Simulation summary

compound  symmetry  case  observed  functional  theoretical bandgap energy [eV]
YNbO4  Cmmm  at 7.5 GPa  YNbO4 (monoclinic fergusonite, C2/c) at ambient pressure: band gap 4.55 eV (powder, UV-vis diffuse reflectance)  GW (G0W0@PBE)  3.65
CdSe  #186  keeping the CdS lattice  unstrained CdSe (P63mc): band gap 1.74 eV (300 K)  HSE06@PBE  1.78